| Crystal | Symmetry | Case | Theory | Remark | Result | measured |
|---|---|---|---|---|---|---|
| monoclinic PdPt3Si2 | Cm, #8 | - | vdW-DF-cx | - | V/N 15.5 Å^3/atom | - |
| Cu3As | Pm-3m | - | HSE06 | - | cell length a 4.593 angstrom; mass density 4.550 g/cm^3; mean NN distance 2.297 angstrom | Cu3As (cubic, I-43d): density = 8 g/cm³ |
| tetragonal CsK2SbO4 | I-4, #82 | - | LDA | - | lowest zone-center optical phonon frequency (negative if imaginary) 39.76 1/cm | - |
| orthorhombic SiO2 | C222_1, #20 | - | HSE06 | - | calculated minimum direct band gap 7.492 eV | SiO2 (P42/mnm): optical gap = 8.75 eV (single crystal, 290 K, optical absorption threshold) |
| orthorhombic Al2Ta3Zr | Fmm2, #42 | - | r²SCAN+SOC | - | V/N 17.9 Å^3/atom | - |
| monoclinic CdPb2S2Se | Cm, #8 | +1% (001) biaxial strain | r2SCAN | - | lowest zone-center optical phonon frequency (negative if imaginary) 35.94 1/cm; average high-frequency dielectric constant 10.29; directionally averaged long-wavelength refractive index 3.207 | - |
| trigonal In2YS3 | P-3m1, #164 | - | r2SCAN | - | ΔHf -1.22 eV atom⁻¹ | - |
| tetragonal AlLaLi2O4 | I-42m, #121 | +2.4% equibiaxial strain in (110), other strain components zero | r2SCAN | - | lowest zone-center optical phonon frequency (negative if imaginary) 148.9 1/cm; average high-frequency dielectric constant 3.517; directionally averaged long-wavelength refractive index 1.875 | - |
| hexagonal InNb4C2Te | P-6m2, #187 | - | r²SCAN-L | - | ΔHf -0.44 eV atom⁻¹ | - |
| tetragonal LiCsTe | P4/nmm, #129 | - | PBEsol+D3(BJ) | - | hole eff. mass (directional harmonic avg.) 0.639 m0 | - |
| tetragonal Y2SbO2 | I4/mmm, #139 | - | HSE06 | - | V/N 19.5 Å^3/atom | - |
| delta-TaNO | - | +1.5% equibiaxial strain in (001), other strain components zero | r2SCAN | - | static dielectric constant 42.5 | - |
| rhombohedral ordered In0.2Al0.8P | R3m, #160 | lattice fixed to that of InGa4P5 | HSEsol | - | calculated energy band gap 1.61 eV | - |
| Co2Ni3Ag | P4/mmm | - | SevenNet-0 (machine-learned potential) | without LO-TO splitting | highest Γ-point phonon frequency 266 1/cm | - |
| orthorhombic HgCd2S2Te | Imm2, #44 | +3% (010) biaxial strain | revTPSS | - | calculated energy band gap 0.26 eV | - |
| tetragonal RuV2 | P4/mmm, #123 | - | HSE06 | without LO-TO splitting | highest Γ-point phonon frequency 356 1/cm | - |
| cubic FeMn2Ge | F-43m, #216 | - | PBEsol | doubtful | average DOS within approximately ±0.2 eV of the Fermi level 0.393 states/eV per atom; average band velocity magnitude at EF 1.886 10⁵ m/s; spin polarization around the Fermi energy 71.77 %; G_VRH 121.9 GPa; Young's modulus E in the Hill approximation 309.7 GPa; C11 327.6 GPa | - |
| hexagonal MgBa3O4 | P6_3/mmc, #194 | - | rigid-ion Morse (force field) | - | Γ-point frequency of the computational cell's topmost phonon branch 518.6 1/cm | - |
| orthorhombic TaHfB4 | Immm, #71 | - | PBEsol | - | B0 290 GPa | - |
| rutile-type ZrO2 | P42/mnm | at 6 GPa | PET-OMat-S (machine-learned potential) | without LO-TO splitting | highest Γ-point phonon frequency 780 1/cm | ZrO2 (monoclinic, P21/c) at ambient pressure: highest zone-centre phonon = 757 cm⁻¹ (highest Raman-active mode, Raman spectroscopy) |
| rhombohedral Sc2MgC | R-3m, #166 | - | PBEsol | - | V/N 18.8 Å^3/atom | - |
| hexagonal SnSc4N2Se | P-6m2, #187 | - | HISS | - | average DOS within approximately ±0.2 eV of the Fermi level 0.284 states/eV per atom | - |
| Mg6TlGaN | F-43m | - | PET-OMat-S (machine-learned potential) | - | V/N 18.9 Å^3/atom | - |
| tetragonal Bi2AgAsS2 | I-4m2, #119 | under an applied pressure of 1 GPa | MACE-MPA-0 (machine-learned potential) | without LO-TO splitting | highest Γ-point phonon frequency 230 1/cm | - |
| rhombohedral ZrNiF6 | R-3m, #166 | lattice fixed to that of PdZrF6 | PBEsol | - | lowest zone-center optical phonon frequency (negative if imaginary) 96.33 1/cm | - |
| tetragonal CdBeSi2As4 | I-4, #82 | uniaxially strained by -2.25% along [001] | HSE06 | - | calculated minimum direct band gap 1.818 eV; energy difference ΔE with respect to the unstrained lattice 2.850 meV per atom; applied uniaxial stress (σ > 0 for tension) -1.853 GPa | - |
| monoclinic Mg2Ge2PBi3 | C2, #5 | strained +2.25% in shear between [001] and [010] | PBEsol | - | energy difference ΔE with respect to the unstrained lattice -0.276 meV per atom; shear component of the stress tensor 0.050 GPa | - |
| tetragonal Al2Pt5La | I4/mmm, #139 | - | PET-OMat-S (machine-learned potential) | - | B0 150 GPa | - |
| orthorhombic Pt5Mo | Cmmm, #65 | - | PET-OMat-S (machine-learned potential) | - | lowest zone-center optical phonon frequency (negative if imaginary) 89.57 1/cm | - |
| orthorhombic AuPdCa | Imma, #74 | - | r2SCAN | - | ΔHf -0.75 eV atom⁻¹ | - |
| tetragonal CuPN2 | I-42d, #122 | - | PBEsol | - | θD^el 692.9 K | - |
| CsSnBr3 | R-3c | - | PET-OMAD-S (machine-learned potential) | - | ΔHf -1.34 eV atom⁻¹ | - |